DFT results

Within BLYP, SiC (R3m, No. 160) (at 3 GPa) is found to have a density of states within about 0.2 eV of the Fermi level of 0.148 states/eV per atom.

AgNO3 (R-3c) was studied in GGA-PBE, where its volume equals 13.9 Å³ per atom. When AgNO3 (Pbca) is measured, the volume is 12.97 Å³/atom (diffraction).

Bi2TiInO6 (Amm2) was studied in r²SCAN+rVV10 (remark: doubtful: it includes the strain energy of another functional's geometry), where its formation energy equals -1.89 eV per atom.

In2Ga2SSe3 (P3m1) was studied in PBE+D3(BJ) (remark: without LO-TO splitting), where its highest zone-center phonon equals 290 cm⁻¹.